| Formula | Space group | Case | Theory | Remark | Result | experimental value |
|---|---|---|---|---|---|---|
| CoCuAl | P3m1 | (11-20) surface, 6.7 Å film | PBE | - | γ_surf 1.4 J/m² | - |
| thortveitite-type Cd2V2O7 | - | - | r2SCAN | doubtful: it includes the strain energy of another functional's geometry | E_f -2.2 eV per atom | - |
| Ta6NbRu5Cu2 | Pm | neutral Ru vacancy (site 1 of 5), 28-atom cell, from the pure elements | PBEsol | - | energy of formation 2.3 eV | - |
| orthorhombic PtSi(010) surface | Pnma | 3.6 Å film | PBE | doubtful | density of states within about 0.4 eV of the Fermi energy 0.539 states/eV per atom | - |
| WMoSe4 | C2/m | - | PBE+D3(BJ) | - | theoretical minimum direct energy gap 1.203 eV | WMoSe4 (alloy, P63/mmc): smallest direct gap = 1.6 eV (80 K, reflectance) |
| Pt3S2Se4 | Cm | (010) surface, 5.6 Å film | LDA | - | γ_surf 1.2 J/m² | - |
| Cr3Ga | Pm-3n | - | optB88-vdW | - | density of states within about 0.4 eV of the Fermi energy 0.712 states/eV per atom | - |
| AlVSe2Te2 | Pm | nanosheet, 1 layer | PBE+D3(BJ) | - | cleaving energy 0.5 J/m² | - |
| Si3CGe2 | I-4m2 | P substituting for C, 1 in 5 | PBEsol | doubtful: it includes the strain energy of another functional's geometry | substitution energy E_sub -2.2 eV | - |
| InAlNSb | R3m | substitutional oxygen impurity at the nitrogen site, 1 in 7 | LDA | doubtful | density of states within about 0.4 eV of the Fermi energy 0.283 states/eV per atom | - |
| TaNbN2 | P-6 | neutral Ta-on-Nb antisite (site 3 of 3), 36-atom cell, from the pure elements | PBEsol | - | energy of formation 0.0 eV | - |
| α-cristobalite SiO2(001) surface | - | 5.3 Å film | rev-vdW-DF2 | - | theoretical minimum direct energy gap 3.667 eV | bulk SiO2 (P42/mnm): optical gap = 8.75 eV (single crystal, 290 K, optical absorption threshold) |
| CoAgSn2(100) surface | Pmn2_1 | 3.9 Å film | PBE | - | vacuum work function 3.9 eV | - |
| NiIr3Ge2Si2 | Fmm2 | - | RPBE | doubtful: it includes the strain energy of another functional's geometry | E_mix (ref. Ni2GeSi and Ir2GeSi, both Pmm2) 0.222 meV per atom | - |
| GeSb2Te4 | R3m | sheet, 1 layer | HSE06 | doubtful | VBM depth below vacuum 4.8 eV | - |
| GeSiO4 | C222_1 | - | PBEsol | - | cell parameter a 7.060 Å; cell length b 7.065 Å; lattice constant c 7.000 Å; volumetric mass density 3.133 g/cc; average nearest-neighbor distance 1.649 Å; minimum distance between any two atoms 1.629 Å | - |